Computed values

With PBEsol, we obtain for the ScMg3(111) surface (Pm-3m) (t_film = 7.8 Å) a work function of 3.72 eV.

Measurements on MgO (Fm-3m) find an electron affinity of 1 eV. Calculations on the MgO(110) surface (F-43m) (t_film = 8.2 Å) with PBEsol yield an electron affinity of 2.75 eV.

With PBE, we obtain for SbCrO3 (R32) a density of 5.865 g/cm³, a mean distance to the nearest neighbour of 2.087 Å, a lattice constant a of 5.518 Å, a lattice constant c of 14.29 Å and a mean distance from Sb to its 6 nearest neighbours of 2.316 Å.

With optB88-vdW, we obtain for a two-dimensional structure of SnZrS4 (P2/m) (1L) an electron affinity of 6.61 eV.

With SevenNet-l3i5+D3(BJ) (machine-learned potential), we obtain for a neutral vacant Bi site in Bi2Te2Se (R-3m) (35-atom host supercell, chemical potentials taken from the elemental phases) a formation energy of 1.49 eV.

With PET-MAD-S 1.6 (machine-learned potential), we obtain for Ga4LiNa3S8 (P-4) a volume of 22.3 Å³ per atom.

Calculations on the GaInO3(0001) surface (R-3) (t_film = 18.8 Å) with HSE06@PBE yield an ionization potential of 7.49 eV.

With vdW-DF-cx, we obtain for a film with its surfaces parallel to the (100) planes of CuTi (thickness ≈ 8 Å) a work function of 3.08 eV.

Calculations on Ti2ZrHfN4 (R-3m) with PET-MAD-S 1.6 (machine-learned potential) yield a bulk modulus of 229 GPa.

With LDA, we obtain for SnHfSe4 (C2/m) a density of states within about 0.2 eV of the Fermi level of 0.265 states/eV per atom.

In the lab, Ta (Im-3m) shows a band gap of 0 eV (a metal, no gap). With WC, we obtain for bcc Ta a calculated band gap of 0.00 eV.

With PBE, we obtain for Ge5Si9 (C2) a lattice constant a of 12.46 Å, a lattice constant b of 5.571 Å, a lattice constant c of 8.809 Å and a β of the conventional cell of 98.13 °.

Calculations on SnCs4TeS3 (R3m) with PET-OMAD-S (machine-learned potential) yield a transverse speed of sound in a polycrystal of 1.074 km/s and an elastic Debye temperature of 104.8 K.

With HSE06@PBE, we obtain for a two-dimensional structure of alpha-MoCl3 (1L) a largest spin moment on one atom of 0.779 μB.

With LDA, we obtain for Si4Ge3C (P3m1) a formation energy of 0.28 eV per atom.

Calculations on a neutral Ge-on-Si antisite (site 1 of 3) in Ge5Si3 (P3m1) (32-atom cell) with PBE yield a calculated widest gap near the Fermi level of 0.228 eV and a calculated gap between filled and empty levels of 0.228 eV.

In the lab, HgS (F-43m) shows a volume of 25.05 Å³/atom (diffraction). Calculations on β-HgS (F-43m) with PBEsol+D3(BJ) yield a volume of 24.6 Å³ per atom.

Calculations on NbO2 (Fddd) with LDA yield a density of states within about 0.4 eV of the Fermi level of 0.248 states/eV per atom.

With PBE+D3, we obtain for the (100) surface of orthorhombic MgGeN2 (Pna21) (11.0 Å film) (remark: doubtful: it includes the strain energy of another functional's geometry) a surface energy of 1.99 J/m².

Calculations on a N-for-O substitution (next to 3 Mg and 3 Zn) in ZnMg2O3 (P-3m1) (1 of 12 replaced) with PBE+D4 yield a calculated widest gap near the Fermi level of 2.084 eV and a calculated gap between filled and empty levels of 0.000 eV.

With PBE+D3(BJ), we obtain for a neutral vacant In site in Ga3InSe4 (P3m1) (32-atom simulation cell) (remark: doubtful: the moment doesn't fit the electron count, so bands are partly filled on this k-mesh) a net spin moment of the cell of 0.784 μB and a largest spin moment on one atom of 0.118 μB.

Calculations on a two-dimensional structure of rhombohedral CrBr3 (layer count 2) with LDA yield an electron affinity of 4.91 eV.

Calculations on the (10-10) face of greenockite (CdS) (t_film = 7.2 Å) with PBE+D3(BJ) yield a surface energy of 0.52 J/m².

As measured, the (110) surface of Fe (Im-3m) has a work function of 5.12 eV ((110) face). Calculations on the α-Fe(110) surface (t_film = 5.9 Å) with PBEsol yield a work function of 5.03 eV.